{"formula": "molybdenum ditelluride (MoTe2)", "case": "two-dimensional structure, 2L, θ = 180°, Te atop Mo", "xc": "PBE+D3(BJ)", "binding energy of the two layers [J/m²]": 0.588}
{"formula": "ZrSnSe4", "sg": "C2/m", "xc": "r2SCAN+D3(BJ)", "mean distance from Se to its 3 nearest neighbours [Å]": 2.711}
{"formula": "CdZnTe2", "sg": "P3m1", "xc": "PBEsol", "lattice constant a [Å]": 4.424, "lattice constant c [Å]": 7.332, "density [g/cm³]": 5.785, "mean distance to the nearest neighbour [Å]": 2.682, "mean distance from Cd to its 4 nearest neighbours [Å]": 2.783}
{"formula": "Cd3HgS2Te2", "sg": "P3m1", "xc": "PET-MAD-S 1.6 (machine-learned potential)", "bulk modulus [GPa]": 46}
{"formula": "KLaSn2O6", "sg": "P4/mmm", "xc": "PBEsol", "volume [Å³ per atom]": 13}
{"formula": "HfTiBC", "sg": "Pc", "case": "(2,2) superlattice", "xc": "PET-MAD-S 1.6 (machine-learned potential)", "remark": "doubtful: it relaxed to a cell whose proportions differ from the given one's by over 8%", "bulk modulus [GPa]": 198}
{"formula": "Nb3Ir", "sg": "Pm-3n", "xc": "PBE", "volume [Å³ per atom]": 17, "measured": "volume = 16.92 Å³/atom (diffraction)"}
{"formula": "NiPtFe2", "sg": "P4/mmm", "case": "(4,4) superlattice", "xc": "LDA (VWN)", "density of states within about 0.4 eV of the Fermi level [states/eV per atom]": 0.927, "spin polarisation near the Fermi level [%]": -45.79, "largest spin moment on one atom [μB]": 2.797}
{"formula": "FeW", "sg": "P4/nmm", "case": "2 + 2 superlattice", "xc": "RPBE", "remark": "not the ground state; doubtful: it includes the strain energy of another functional's geometry", "energy of formation [eV per atom]": 0.2}
{"formula": "Mo2W2SeTe7", "sg": "Pm", "case": "(2,2) superlattice", "xc": "rev-vdW-DF2", "remark": "doubtful", "hole mass (harmonic mean over directions) [m_e]": 1.928}
{"formula": "BiSbSe3", "sg": "Cc", "xc": "PBE", "mean distance from Bi to its 3 nearest neighbours [Å]": 2.792}
{"formula": "InSbSe2Te", "case": "two-dimensional structure, 2L, θ = 180°, Te atop Se", "xc": "PET-OMat-S+D3(BJ) (machine-learned potential)", "binding energy of the two layers [J/m²]": 0.245}
{"formula": "ZnGeAsP", "sg": "P-4", "case": "(2,2) superlattice", "xc": "PBEsol", "density [g/cm³]": 4.827, "mean distance to the nearest neighbour [Å]": 2.375, "lattice constant a [Å]": 5.536, "lattice constant c [Å]": 10.95, "mean distance from P to its 4 nearest neighbours [Å]": 2.354, "mean distance from As to its 4 nearest neighbours [Å]": 2.425}
{"formula": "BaSrCl4", "sg": "Pmmn", "case": "2 + 2 superlattice", "xc": "LDA", "bulk modulus [GPa]": 43}
{"formula": "Be2Br3Cl", "sg": "Cm", "xc": "r2SCAN+D3(BJ)", "mean distance from Cl to its 2 nearest neighbours [Å]": 2.025}
{"formula": "tantalum disulfide (TaS2)", "case": "two-dimensional structure", "xc": "PBE+D3(BJ)", "work function [eV]": 5.9}